When LaO2Y in R-3m is calculated with DFT-PBEsol, the crystal density is 5.31 g/cm³, the formation energy ΔE_cp relative to the most competing phases is 125 meV/atom and the DOS at E_F is 0.16 per eV per atom.
We ran DFT-r2SCAN on FeIrTa6 in Pm-3 and found that its V/N is 16.7 A^3/atom.
We ran DFT-HSE06 on FeO in C2/c and found that its largest atom-resolved magnetic moment is 3.37 μ_B, its μ_0M_s is 0.00 T and its E(lowest non-FM order) − E(FM) is -31 meV per magnetic atom. Experimentally, FeO (Fm-3m) has an ordered moment of 4.03 μB (for Fe, for the composition Fe₀.₉₉O, at 8 K, by neutron diffraction, on a powder).
We ran DFT-r2SCAN on La2WMoN6 in C2 and found that its formation enthalpy is -1.12 eV atom⁻¹.
When LaIr3 in P63/mmc is calculated with r²SCAN+rVV10, the crystal density is 16.24 g/cm³, the cohesive energy is 7.32 eV atom⁻¹ and the DOS at E_F is 0.734 per eV per atom.
We ran DFT-r2SCAN on Cs6Ge8K6O45Si4Ta6 in P3 and found that its crystal density is 4.90 g/cm³, its formation energy ΔE_cp relative to the most competing phases is 49 meV/atom and its cohesive energy is 5.59 eV atom⁻¹.
When AuO2Sc in R-3m is calculated with DFT-HSE06, the V/N is 13.8 A^3/atom.
When Al4O16V7 in R-3m is calculated with DFT-r2SCAN, the B_0 is 193 GPa.
When AcO4Ta in C2/c is calculated with r²SCAN+rVV10, the crystal density is 8.93 g/cm³ and the cohesive energy is 7.48 eV atom⁻¹.
We ran DFT-PBEsol on Ag14FPt8 in P2/m and found that its net spin moment is 0.00 μ_B/atom.
When Rh2ZrSn in I4/mmm is calculated with DFT-r2SCAN, the calculated bandgap is 0.00 eV.
When BiO12Sb2Ta3 in C2/c is calculated with DFT-r2SCAN, the formation enthalpy is -2.42 eV atom⁻¹.